DFT results

* AgAlS2 (Pna21), +1.5% uniaxial strain along [001]: PET-OMAD-S+D3(BJ) (machine-learned potential) volume per atom 20 Å³/atom [measured: unstrained AgAlS2 (P3m1): volume = 18.14 Å³/atom (diffraction)]
* CaRuCuSi₂ (No. 119): r²SCAN volume per atom 16 Å³/atom
* Ti₂Ni₄InGa (No. 123): MS1 volume per atom 13 Å³/atom
* antifluorite Mg₂C, biaxially strained by -0.75% in the (001) plane: r²SCAN volume per atom 13 Å³/atom
* CoAg₆Al (No. 123), biaxially strained by +1.5% in the (001) plane: PBEsol volume per atom 16 Å³/atom
* Sr₃ScPt₄ (No. 123): HSE06 volume per atom 23 Å³/atom
* InAl₃P₄ (No. 139): CHGNet 0.3.0 (machine-learned potential) volume per atom 18 Å³/atom
* Ca4SnGeS6 (C2/m): HSE06 volume per atom 23 Å³/atom
* KYbBr3 (Pm-3m), +1.5% biaxial strain in the (111) plane: MACE-MPA-0 (machine-learned potential) volume per atom 38 Å³/atom
* In₄PAsSb₂ (No. 25): PET-OMat-S (machine-learned potential) volume per atom 32 Å³/atom
* Ti3S5 (C2/c): r²SCAN volume per atom 18 Å³/atom
* Li3RhO4 (I4/mmm): r²SCAN volume per atom 10 Å³/atom